DFT results

When silver at the platinum position (Ag_{Pt}) (site 3 of 3) in Pt8In2As (#123) (dopant: Ag, 6.25%) is calculated with r2SCAN meta-GGA, the density of states within about 0.4 eV of the Fermi energy is 0.337 states/eV per atom.
We ran MS2 on Ba2PdO3 (#71) and found that its density of states within about 0.4 eV of the Fermi energy is 0.034 states/eV per atom.
We ran DFT (PBE) on P substituting for C in a sheet of C (1 in 32) (remark: doubtful: it includes the strain energy of another functional's geometry) and found that its energy of substitution is 2.97 eV.
We ran DFT (PBEsol) on the (110) surface of Fe2PtPd (Pmmm) (6.5 Å film) and found that its E_vac − EF is 5.01 eV.
As measured, AlN (P63mc) has an electron affinity of 1.9 eV. When the (10-10) surface of wurtzite AlN (P63mc) (16.3 Å film) is calculated with DFT (PBE), the EA is 2.91 eV.
Experiment gives bulk CdS (sphalerite, F-43m) a band gap of 2.42 eV (298 K). When a (110) slab of zinc-blende cadmium sulphide (#216) (8.4 Å thick) is calculated with vdW-DF-cx, the calculated direct gap Eg,dir is 1.571 eV.
When Cd5S2Se2Te (#44) is calculated with Stillinger-Weber (force field), the bulk elastic modulus is 54 GPa.
Measurements on Al0.25Ga0.25In0.5P (alloy, F-43m) find a band gap of 2.25 eV (disordered alloy, at direct-indirect crossover composition). When In2GaAlP4 (#25) is calculated with HSE06@PBE, the calculated E_gap is 1.90 eV.
In experiments on AlSb (F-43m), the band gap is 1.6 eV. We ran HSE06 hybrid DFT on aluminum antimonide (#216) and found that its calculated E_gap is 1.75 eV.
When a (100) slab of SnGeO4 (#119) (3.9 Å thick) is calculated with HSE06@PBE, the valence band maximum below the vacuum level is 9.01 eV.
When neutral nitrogen in an interstitial position (N_{i}) in aluminum (#225) (27-atom host supercell) is calculated with DFT (PBE) (remark: doubtful: the k-mesh, or the interpolation on it, may be too coarse), the density of states within about 0.4 eV of the Fermi energy is 0.382 states/eV per atom.
When Cd5SeTe4 (#160) is calculated with DFT (PBEsol), the E_form is -0.41 eV/atom.